DFT results

compound, symmetry, case, theory, remark, result, lab value
Ag2ZnSiS4, Pc, -1.5% uniaxial strain along [010], DFT (PBEsol), -, mean atomic volume 20 Å^3/atom, -
Fe4Ni3, I4/mmm, -3.6% uniaxial strain along [001], PBEsol+DMFT, -, maximum PM-phase persistent d-shell moment 1.980 Bohr magnetons; max. d-shell μ_inst 2.481 Bohr magnetons; quasiparticle mass renormalization 3.921, -
HfZrSiGe, P21/m, -, DFT (PBEsol), -, DOS within ~0.2 eV of EF 0.293 states/eV per atom, -
MgNiGe2, Cmcm, -, MACE-MPA-0 (machine-learned potential), -, mean atomic volume 17 Å^3/atom, -
Ti6GeSb, Pm-3, -, hybrid DFT (HSE06), -, DOS within ~0.2 eV of EF 1.172 states/eV per atom, -
Y2CoPt3Si4, P-4m2, -, SevenNet-0 (machine-learned potential), -, bulk modulus 142 GPa, -
C14H16N2O6, P-1, at 4 GPa, rSCAN, doubtful, electron effective mass 3.31 m_e, -
C18H12ClN3O3, P-1, at 8 GPa, HSE06+D3(BJ), -, mean atomic volume 8 Å^3/atom, "C18H12ClN3O3 (P-1) at ambient pressure: volume 10.51 Å³/atom (293 K, diffraction)"
Ca2CuO3, Immm, at 20 GPa, WC, -, DOS within ~0.2 eV of EF 0.109 states/eV per atom, -
Fe6InGa3Al2, Cm, -, SevenNet-l3i5 (machine-learned potential), doubtful: it relaxed to a cell whose proportions differ from the given one's by over 8%, enthalpy of formation -0.1 eV per atom, -
Ge2CdBr6, P-31m, -, hybrid DFT (HSE06), doubtful: it includes the strain energy of another functional's geometry, enthalpy of formation -0.7 eV per atom, -
Nb3Ru6AlAg2, Immm, -, rev-vdW-DF2, -, theoretical VBM–CBM gap 0.0 eV, -
ScTiNb2Si2, Ima2, -, HSEsol, -, DOS within ~0.4 eV of EF 0.527 states/eV per atom, -
ordered Mg0.6Hg0.4Te, I-4m2, -, mTASK, -, reciprocal of the direction-averaged inverse hole effective mass 0.444 m_e, -
TiTa2Se4, C2/m, -, DFT (r2SCAN), -, DOS within ~0.2 eV of EF 0.493 states/eV per atom; spin polarization near EF 42.50 %; max. atomic spin moment ms 1.097 Bohr magnetons, -
Ni2CuAl3, P3m1, on the lattice of Ni2AgAl3, mBEEF, -, DOS within ~0.2 eV of EF 0.443 states/eV per atom, -
ordered In0.5Al0.5S, C2/m, -, r2SCAN+rVV10, -, DOS within ~0.2 eV of EF 0.036 states/eV per atom; total-energy difference E − E_I4/mcm 61.28 meV/atom, -
BaAuO2, Cmmm, -, hybrid DFT (HSE06), doubtful, theoretical lowest direct band-gap energy E_dir 0.486 eV, -
K2WCl4I2, I4/mmm, -, DFT (r2SCAN), -, mean atomic volume 31 Å^3/atom, -
CsMg2Cu2As3, Pmmm, -, SevenNet-l3i5 (machine-learned potential), -, "Hill shear modulus 10.04 GPa; isotropic Young's modulus in the Voigt–Reuss–Hill (VRH) scheme 27.14 GPa; νH 0.352; longitudinal sound velocity vl (polycrystalline) 3.081 km/s; speed of sound (shear waves, polycrystal) 1.473 km/s; Debye temperature from elastic constants 171.1 K", -
CsMg2Cd2As3, P-4m2, -, PET-MAD-S 1.6+D3(BJ) (machine-learned potential), -, lowest zone-centre optic mode frequency (negative when imaginary) 48.51 cm⁻¹, -
Hf2NbMo3, R-3m, +1% biaxial strain in the (0001) plane, DFT (r2SCAN), -, εzz (z normal to the (0001) plane) -0.913 %, -
W6PtAl, P4/mmm, on the lattice of W6PtNi, DFT (r2SCAN), -, average nearest-neighbour interatomic distance 2.768 angstrom; mean distance between the aluminum site and the 12 closest atoms 2.771 angstrom, -
MgVO3, Cmcm, +1.6% biaxial strain in the (100) plane, CAM-B3LYP, -, theoretical VBM–CBM gap 7.5 eV, -
ordered Sb2Se0.5Te2.5, Imm2, at 3 GPa, DFT (LDA), -, DOS within ~0.2 eV of EF 0.622 states/eV per atom, -
AuPbBi, F-43m, -, DFT (r2SCAN), -, enthalpy of formation -0.1 eV per atom, -
ordered TiTa0.5Nb0.5Co2Al2, Cm, +1.5% biaxial strain in the (001) plane, optB88-vdW, -, DOS within ~0.4 eV of EF 0.761 states/eV per atom, -
GaAlBSb3, Cm, -, DFT (LDA), -, theoretical VBM–CBM gap 0.2 eV, -
AlB2-type MgB2, P6/mmm, -, MGGAC, -, DOS within ~0.2 eV of EF 0.210 states/eV per atom; average vF 8.618 10⁵ m/s, -
BeMn3Te4, P-4m2, +0.75% uniaxial strain along [110], DFT (PBEsol), -, net magnetic moment μ 0.0 μB per atom, -
ordered Cd0.25Hg0.75Te, Pmn2_1, "-2.25% biaxial strain in the (001) plane, other dimensions held", hybrid DFT (HSE06), -, theoretical VBM–CBM gap 0.4 eV, -
TiNbPd8, P4/m, -, MACE-MPA-0 (machine-learned potential), -, "elastic constant C44 94.53 GPa; νH 0.338; longitudinal sound velocity vl (polycrystalline) 4.865 km/s; speed of sound (shear waves, polycrystal) 2.407 km/s; Debye temperature from elastic constants 322.4 K", -